| compound | space group | theory | result | expt. |
|---|---|---|---|---|
| ScAl₃GeO₈ | No. 8 | DFT (PBEsol) | electron band mass 0.62 m_e | - |
| CoCu5 | P4/mmm | hybrid DFT (HSE06) | atomic volume 12.1 Å³/atom | - |
| CaTe | P63/mmc | DFT-LDA | atomic volume 30.3 Å³/atom | CaTe (Fm-3m): volume 31.93 Å³/atom (diffraction) |
| Be₂Si₂PAs₃ | No. 5 | r2SCAN+D4 | hole effective mass mh* harmonically averaged over directions 0.249 m_e | - |